First-principles data

DFT-r2SCAN predicts that L10 NiCu has a resistivity at 300 K of 4.0 μΩ cm.

DFT-PBEsol predicts that GaBNP [P3m1] has a mean electron effective mass of 0.24 electron masses.

DFT-PBEsol gives body-centered cubic vanadium a lattice constant a of 2.960 Å, a density of 6.525 g/cm³, a mean distance to the nearest neighbour of 2.563 Å, a shortest distance from V to its first shell of neighbours of 2.563 Å and a longest distance from V to its first shell of neighbours of 2.563 Å. Measurements on V (Im-3m) find a = 3.039 Å (293 K) and a density of 6.1 g/cm³ (bcc).

DFT-PBEsol gives zinc-blende cadmium sulphide [F-43m] ((001) in-plane biaxial strain of +1.5%) an energy relative to the unstrained cell of 1.466 meV/atom and a mean in-plane stress, positive in tension of 0.686 GPa.

RPBE predicts that θ-Al2Cu [I4/mcm] (under an applied pressure of 6 GPa) has a density of states within about 0.2 eV of the Fermi level of 0.323 states/eV per atom.

DFT-PBEsol gives monoclinic Mg6Bi3Sb [Cm] a volume of 27.1 Å³ per atom.

DFT-PBEsol gives antifluorite beryllium carbide a volume of 6.7 Å³ per atom. In experiments on Be2C (Fm-3m), the volume is 6.77 Å³/atom (diffraction).

DFT-r2SCAN gives L12 LuAl3 an electron-phonon coupling constant λ of 0.244 and an electrons' mean free path at 300 K of 20.47 nm.

DFT-PBEsol predicts that hexagonal tantalum diboride (shear strain of +1.8% between the [1-100] and [0001] directions) has a lowest optical phonon at the zone centre (negative if imaginary) of 407.3 cm⁻¹, an electron-phonon coupling constant λ of 0.866 and an electrons' mean free path at 300 K of 6.586 nm.

DFT-PBEsol gives zinc-blende beryllium sulphide a shear modulus (Hill average) of 66.04 GPa, a Young's modulus (Hill average) of 161.4 GPa, an elastic constant C11 of 159.8 GPa, an elastic constant C12 of 65.49 GPa, an elastic constant C44 of 82.80 GPa and a highest zone-centre vibration of the computed cell of 662.1 cm⁻¹.

DFT-PBEsol predicts that double perovskite barium indium niobate (remark: without LO-TO splitting) has a highest zone-center phonon frequency of 795 cm⁻¹.

DFT-r2SCAN gives rock-salt zirconium mononitride [Fm-3m] a resistivity at 300 K of 14.6 μΩ cm. Measurements on ZrN (Fm-3m) find a resistivity of 21 μΩ cm (fcc).

DFT-PBEsol gives rhombohedral ordered Mg0.5Zn0.5O [R3m] ((0001) in-plane biaxial strain of +0.75%) a strain normal to the (0001) plane of -0.567 %.

PET-OMat-S+D3(BJ) (machine-learned potential) gives rhombohedral GaAlO3 [R3m] ((0001) in-plane biaxial strain of +0.5%) an energy relative to the unstrained cell of 0.489 meV/atom and a mean in-plane stress, positive in tension of 1.413 GPa.

HSE06@PBE gives rock-salt sodium bromide ((111) in-plane biaxial strain of +2%) a theoretical band gap of 5.13 eV. Measurements on unstrained NaBr (rock-salt, Fm-3m) find a band gap of 7.5 eV (approximate).

MS2 predicts that trigonal CsAu3Te2 [P-3m1] has a mean electron effective mass of 0.31 electron masses.

DFT-r2SCAN gives Rh [Fm-3m] a volume of 13.8 Å³ per atom. When it is measured, the volume is 13.75 Å³/atom (diffraction).

DFT-PBEsol predicts that rock-salt magnesium sulphide [Fm-3m] has a volume of 17.4 Å³ per atom. When it is measured, the volume is 17.61 Å³/atom (diffraction).

PBEsol on HSE06 bands with spin–orbit coupling gives Ga2AlBN4 [P-42m] (+1.5% biaxial strain in the (001) plane) an electron mobility at 300 K (mean over directions) of 968.8 cm²/(V s), an electron mobility at 300 K (in the strained plane, on average) of 967.2 cm²/(V s), an electron mobility at 300 K (normal to the strained plane) of 972.0 cm²/(V s), a hole mobility at 300 K (mean over directions) of 65.28 cm²/(V s), a hole mobility at 300 K (in the strained plane, on average) of 65.08 cm²/(V s) and a hole mobility at 300 K (normal to the strained plane) of 65.70 cm²/(V s).

PET-OMat-S (machine-learned potential) predicts that w-boron nitride [P6_3mc] ((10-10) in-plane biaxial strain of +1%) (remark: without LO-TO splitting) has a highest zone-center phonon frequency of 1097 cm⁻¹. Measurements on unstrained BN (hexagonal, AA' stacking, P63/mmc) find a highest zone-centre phonon of 1367 cm⁻¹ (infrared spectroscopy).

DFT-PBEsol predicts that rock-salt lead(II) sulfide ((001) in-plane biaxial strain of +2%) has an energy relative to the unstrained cell of 9.331 meV/atom and a mean in-plane stress, positive in tension of 2.816 GPa.

SCAN predicts that Ru (ruthenium metal) (under an applied pressure of 4.5 GPa) has a volume of 13.2 Å³ per atom. In experiments on Ru (P63/mmc) at ambient pressure, the volume is 13.55 Å³/atom (diffraction).

r2SCAN+D4 gives tetragonal AlB2P2As [I-4m2] an elastic constant C13 of 73.46 GPa, an elastic constant C33 of 264.2 GPa, an elastic constant C44 of 110.5 GPa, a Poisson's ratio (Hill average) of 0.195, a Vickers hardness (empirical estimate) of 14.77 GPa and a longitudinal speed of sound in a polycrystal of 8.671 km/s.

r2SCAN+rVV10 gives rhombohedral Ba2N (dibarium nitride) [R-3m] (under an applied pressure of 1 GPa) a volume of 33.2 Å³ per atom. Measurements on Ba2N (R-3m) at ambient pressure find a volume of 35.03 Å³/atom (293 K, diffraction).

DFT-r2SCAN gives Ag (elemental silver) ((001) in-plane biaxial strain of +1.5%) a resistivity times mean free path, ρλ (in the basal plane) of 8.486 10⁻¹⁶ Ω m² and a resistivity times mean free path, ρλ (along c) of 8.565 10⁻¹⁶ Ω m².

DFT-PBE gives fluorite-type AuIn2 (uniaxial [110] strain of -2%) a theoretical band gap of 0.00 eV. In experiments on unstrained AuIn2 (Fm-3m), the band gap is 0 eV (a metal, no gap).

PET-OMat-S (machine-learned potential) gives cubic CoCuAl2 [Fm-3m] a longitudinal speed of sound in a polycrystal of 6.194 km/s, a transverse speed of sound in a polycrystal of 3.221 km/s and an elastic Debye temperature of 463.6 K.

DFT-PBE predicts that ZnTe (zinc telluride) ((111) in-plane biaxial strain of +1%) has a theoretical smallest direct gap of 1.252 eV. As measured, unstrained ZnTe (F-43m) has a band gap of 2.26 eV (bulk).

DFT-PBEsol gives rhombohedral RbLuS2 [R-3m] a lattice constant a of 3.936 Å, a lattice constant c of 22.65 Å, a density of 5.321 g/cm³ and a mean distance to the nearest neighbour of 2.832 Å. Experiment gives it a = 3.973, c = 22.818 Å (diffraction).

r2SCAN+D3(BJ) predicts that cubic KH (potassium hydride) [Fm-3m] has a volume of 22.0 Å³ per atom. As measured, it has a volume of 23.15 Å³/atom (diffraction).

PET-OMAD-S (machine-learned potential) gives AlB2-type scandium diboride (under an applied pressure of 10 GPa) an elastic constant C44 of 200.1 GPa, a Poisson's ratio (Hill average) of 0.131, a longitudinal speed of sound in a polycrystal of 11.06 km/s, a transverse speed of sound in a polycrystal of 7.203 km/s and an elastic Debye temperature of 1117 K. Measurements on ScB2 (AlB2 type, P6/mmm) at ambient pressure find a Debye temperature of 1020 K.

RPBE+D3 gives hcp Cd [P63/mmc] (-0.75% biaxial strain in the (10-10) plane) a volume of 23.3 Å³ per atom. In the lab, unstrained Cd (P63/mmc) shows a volume of 21.59 Å³/atom (diffraction).